Simulation summary

LDA predicts that CsRbCd₂Br₆ (Fm3̄m) has a conduction-band effective mass of 0.13 mₑ.
GGA-PBEsol gives Mn₃Co₃Ge₂ (Amm2) a DOS within ~0.4 eV of EF of 1.161 states/eV per atom, a spin polarisation near the Fermi level of -13.94 % and a largest single-site spin moment (m_max) of 1.889 Bohr magnetons.
r²SCAN predicts that the (101̄0) surface plane of Nb₂AlC MAX phase (13.5 Å film) has a DOS within ~0.2 eV of EF of 0.514 states/eV per atom.
rev-vdW-DF2 predicts that Sb substituting for Ta in TaSnSe₄ (P3̄m1) (1 in 4) has a DOS within ~0.4 eV of EF of 0.245 states/eV per atom.
PET-OMat-S (machine-learned potential) gives Cu substituting for Ir in Ru₅Ir (R32) (1 in 4) a substitutional energy of 1.3 eV.
WC predicts that the (112̄0) surface plane of CaHgF₂I₂ (R3̄m) (5.9 Å film) has a surface energy σ of 0.3 J m⁻².
LDA predicts that the (112̄0) surface plane of WMo₂C₃ (P6̄m2) (7.2 Å film) has a surface energy σ of 4.1 J m⁻².
HSE06 gives the (110) surface of C (Fd-3m) (8.8 Å film, hydrogen-capped) an ionization potential of 3.8 eV.
GGA-PBEsol gives the (001) surface plane of Ta₄N₅ (I4/m) (8.5 Å film) a surface energy σ of 1.8 J m⁻².
PET-MAD-S 1.6 (machine-learned potential) predicts that Ga₅AlPN₂As₃ (Pm) has a longitudinal sound velocity vl (polycrystalline) of 5.626 km/s, a transverse sound velocity vt of the polycrystalline aggregate of 3.210 km/s and a Debye temperature from elastic constants of 404.3 K.
r²SCAN predicts that the (001) surface of Co2CuAl (C2/c) (8.3 Å film) has a net magnetic moment μ of 0.8 μB per atom.
GGA-PBE predicts that the (001) surface plane of rock salt holmium monobismuthide (6.3 Å film) has an electron work function of 4.2 eV.
GGA-PBEsol gives neutral Al on the Co site (site 2 of 3) in RuCo₅Al₆ (P4/mmm) (24-atom cell, from the pure elements) (remark: doubtful: it includes the strain energy of another functional's geometry) an E_f of 1.2 eV.
r²SCAN predicts that Mg₄AlInB₁₂ (Immm) (remark: doubtful: it includes the strain energy of another functional's geometry) has a mixing enthalpy with respect to P6/mmm Mg₂AlB₆ and P6/mmm Mg₂InB₆ of 29.33 meV per atom.
When ZrAg (P4/nmm) is measured, the volume is 19.85 Å³/atom (diffraction). r²SCAN gives B11 ZrAg (P4/nmm) a V/N of 20 Å^3/atom.
PBE+D3(BJ) gives WMoTeSSe₂ (Pm) a V/N of 20 Å^3/atom.